Calculated properties

1. V<sub>2</sub>Cu<sub>3</sub> intermetallic (space group No. 139): MACE-MPA-0 (machine-learned potential) mean atomic volume 12.6 Å³/atom
2. Al<sub>4</sub>SnSiSe<sub>2</sub> (space group No. 82): mBJ harmonic mean of the directional hole effective masses 0.538 m₀
3. C14H4Se12 (space group P-1), on the lattice of C14H4S12: r²SCAN+D3(BJ) harmonic mean of the directional hole effective masses 1.115 m₀
4. WPd<sub>8</sub> intermetallic (space group No. 139): r²SCAN bulk elastic modulus 204 GPa
5. Zr<sub>2</sub>IrCo<sub>3</sub> intermetallic (space group No. 166): LDA (VWN) electronic density of states near the Fermi level (within about 0.2 eV) 1.191 states/eV per atom
6. Hf<sub>3</sub>SnSe<sub>7</sub>Te (space group No. 156), +1.6% biaxial strain in the (0001) plane: r²SCAN+rVV10 cell parameter a 3.855 angstrom, unit-cell parameter c 25.09 angstrom, calculated density 6.863 g cm⁻³, average nearest-neighbour interatomic distance 2.713 angstrom, minimum first-shell distance around Se 2.688 angstrom, longest Se–neighbour distance in the first coordination sphere 2.725 angstrom
7. LiZrNO (space group No. 59): PBEsol average electron effective mass 0.67 m₀
8. Be<sub>2</sub>Hf intermetallic (space group No. 191): PBEsol (remark: without LO-TO splitting) highest optical phonon frequency at Γ 629 1/cm
9. Ta<sub>2</sub>Co<sub>2</sub>AlSb (tantalum cobalt aluminum antimonide) (space group No. 122): SevenNet-0 (machine-learned potential) E<sub>form</sub> -0.32 eV/atom
10. Co<sub>3</sub>N (cobalt nitride) (space group No. 182), -1.6% biaxial strain in the (10-10) plane: HSE06 calculated band-gap energy 0.00 eV
11. WNi2 (space group Cmcm), +2% biaxial strain in the (001) plane, other dimensions held: MACE-MPA-0 (machine-learned potential) energy relative to the unstrained structure 17.14 meV/atom, average in-plane stress (σ<sub>xx</sub> + σ<sub>yy</sub>)/2 (tensile > 0) 10.51 GPa
12. WAsBi (space group No. 139), on the lattice of WSbBi: HSE06 calculated band-gap energy 0.00 eV
13. Li<sub>2</sub>CN<sub>2</sub> (space group No. 139), -0.5% biaxial strain in the (001) plane: PBEsol min. optical phonon freq. at Γ (imag. as negative) 287.9 1/cm, mean electronic dielectric constant ε<sub>∞</sub> 2.768, orientationally averaged refractive index in the long-wavelength limit 1.664, extraordinary minus ordinary refractive index 0.455
14. wurtzite CdS, +4.5% shear strain between [0001] and [11-20]: sX-LDA calculated smallest direct gap 1.690 eV; vs experiment: unstrained CdS (P63mc): band gap = 2.5 eV
15. Mn<sub>2</sub>FePtPd<sub>2</sub> intermetallic (space group No. 99), -1.5% uniaxial strain along [110]: r²SCAN (remark: not the ground state) mean atomic volume 14.6 Å³/atom
16. Hf<sub>2</sub>Ta<sub>3</sub>Bi<sub>4</sub> intermetallic (space group No. 8): MS2 calculated band-gap energy 0.00 eV
17. β-MnB, spins up-down-up-down: r²SCAN (remark: doubtful: it includes the strain energy of another functional's geometry) energy difference ΔE with respect to the FM-initialised solution 295.4 meV per Mn atom
18. AlB<sub>4</sub>NP<sub>4</sub> (space group No. 160): HISS calculated band-gap energy 0.00 eV
19. CaLaCo<sub>4</sub>As<sub>4</sub> (calcium lanthanum cobalt arsenide) (space group No. 123): PBEsol S-wave velocity of the polycrystalline material 2.621 km s⁻¹, θ<sub>D</sub> from the mean sound velocity 344.1 K
20. Rb<sub>2</sub>ScSbTe<sub>4</sub> (space group No. 10): r²SCAN modulus of rigidity (Hill average) 18.35 GPa, Young's modulus (Voigt–Reuss–Hill average) 45.84 GPa, ν<sub>VRH</sub> 0.249, speed of sound (longitudinal, polycrystalline) 3.357 km s⁻¹, S-wave velocity of the polycrystalline material 1.940 km s⁻¹
21. C<sub>5</sub>FeO<sub>5</sub> (space group No. 15), +2.4% biaxial strain in the (100) plane, other dimensions held: r²SCAN+D3(BJ) calculated band-gap energy 3.91 eV
22. Sc<sub>3</sub>YN<sub>2</sub> (scandium yttrium nitride) (space group No. 194), -1.2% biaxial strain in the (0001) plane: PET-MAD-S 1.6 (machine-learned potential) mean atomic volume 16.4 Å³/atom
23. chalcopyrite ZnSiP<sub>2</sub> (space group No. 122): PBEsol E<sub>form</sub> -0.31 eV/atom; vs experiment: formation enthalpy = -123.9 kJ/mol
24. Sc<sub>3</sub>YSe<sub>3</sub>S<sub>3</sub> (space group No. 146): MS0 harmonic mean of the directional hole effective masses 0.596 m₀
25. Mo<sub>2</sub>RhPt intermetallic (space group No. 65), +4.5% shear strain between [100] and [010]: r²SCAN calculated band-gap energy 0.00 eV
26. RbAuCl<sub>4</sub> (rubidium gold chloride) (space group No. 15): r²SCAN E<sub>form</sub> -1.13 eV/atom; vs experiment: formation enthalpy = -614 kJ/mol (isoperibol solution calorimetry)
27. FeCo<sub>2</sub>Ga<sub>4</sub> intermetallic (space group No. 139), +2.4% biaxial strain in the (001) plane: PBEsol magnetization M 0.01 μB/atom
28. NbIr2Al (space group Fm-3m): MS1 mean atomic volume 15.1 Å³/atom
29. YMnGe<sub>2</sub> (yttrium manganese germanide) (space group No. 63): MACE-MPA-0 (machine-learned potential) (remark: not the ground state) mean atomic volume 19.4 Å³/atom
30. Pd<sub>2</sub>Cd intermetallic (space group No. 12), on the lattice of Pd2In: optB86b-vdW electronic density of states near the Fermi level (within about 0.2 eV) 0.449 states/eV per atom
31. YCu2Sn2 (space group P4/nmm), +2% biaxial strain in the (001) plane: PBEsol (remark: doubtful) electronic density of states near the Fermi level (within about 0.2 eV) 0.315 states/eV per atom, energy relative to the unstrained structure 5.692 meV/atom
32. Y2PdAg (space group Fm-3m), on the lattice of Sc2PdAg: r²SCAN+SOC electronic density of states near the Fermi level (within about 0.2 eV) 0.640 states/eV per atom